Calculated properties

* Zn2PBr (space group P3m1), sheet, 2 layers: r²SCAN+D3(BJ) mean distance to the nearest neighbour 2.353 Å, height between the outermost atoms 10.54 Å, mean spacing of the layers 6.868 Å
* Cd3F2Cl4 (space group I4/mmm, no. 139): HSE06@PBE theoretical band gap 3.8 eV
* Bi2Se (space group P-3m1, no. 164), Mo atom occupying a Bi lattice site (Mo_{Bi}) (site 2 of 4), 12.5% Mo-doped: PBEsol (remark: doubtful: the cells may be in different spin or electronic states, so their differences needn't come from the stated change) lattice constant a 4.067 Å, lattice constant c 24.11 Å, mean distance from the doped site to its 6 nearest neighbours 2.657 Å, change in volume per atom -4.282 %
* zinc blende indium phosphide: MACE-MPA-0+D3(BJ) (machine-learned potential) shear modulus (Hill average) 28.29 GPa, Young's modulus (Hill average) 75.06 GPa, elastic constant C11 94.73 GPa, elastic constant C12 60.80 GPa, elastic constant C44 39.86 GPa, Poisson's ratio (Hill average) 0.327; vs experiment: shear modulus 33 GPa, Young's modulus 86 GPa, C11 102.2 GPa (single crystal, 298 K), C12 56.1 GPa (298 K), C44 46 GPa, Poisson's ratio 0.37 (zincblende, single crystal, 300 K, stress and strain within (111) plane, derived from measured elastic constants, ultrasound velocity)
* Mg2Pb3SnS6 (space group P3m1, no. 156), Sb atom occupying a S lattice site (Sb_{S}) (site 2 of 6), 1 in every 18 substituted: PBE lattice constant a 4.022 Å, lattice constant c 20.45 Å, mean distance from the doped site to its 6 nearest neighbours 3.051 Å, change in volume per atom 1.045 %
* rock salt silver chloride(001) (space group Fm-3m, no. 225), t_film = 21.8 Å: PBE0@PBE theoretical band gap 3.2 eV; vs experiment: bulk AgCl (Fm-3m): band gap 3.3 eV (approximate)
* WMo2ReS8 (space group Pmm2, no. 25), neutral Mo monovacancy (V_{Mo}) (site 1 of 2), 24 atoms per supercell: PBE+D3(BJ) mean outward shift of the defect site's first shell of neighbours -0.028 Å, largest shift of a host atom 0.067 Å
* Ga3Al3PSb5 (space group P3m1, no. 156), Zn atom occupying an Al lattice site (Zn_{Al}) (site 2 of 3), 1 in every 9 substituted: LDA substitution energy 0.4 eV
* ordered W0.25Mo0.75O3 (space group Amm2, no. 38), 2D sheet, 2 layers thick: r²SCAN+rVV10 (remark: doubtful) ionization energy 8.1 eV
* ZrTaCN (space group R3m): PBE density of states within about 0.4 eV of the Fermi level 0.304 states/eV per atom
* CdO (space group F-43m), (110) surface, 10.8 Å film: HSE06 ionization energy 6.6 eV
* ordered AlP0.75As0.25 (space group Cm, no. 8): SCAN theoretical smallest direct gap 2.022 eV
* La4As3N (space group Pm-3m): PBE highest zone-centre vibration of the computed cell 169.5 cm⁻¹
* indium monotelluride (space group R3m, no. 160), 2D sheet, layer count 1: PBEsol+D3(BJ) energy of formation -0.1 eV/atom
* HgCd2S2Se(11-20) (space group P3m1, no. 156), t_film = 4.2 Å: PBEsol electron affinity 4.0 eV
* rock-salt ScSe (space group Fm-3m): PBEsol lattice constant a 5.393 Å, density 5.249 g/cm³, mean distance to the nearest neighbour 2.696 Å, shortest distance between two atoms 2.696 Å; vs experiment: a = 5.398 Å (NaCl type, 298 K)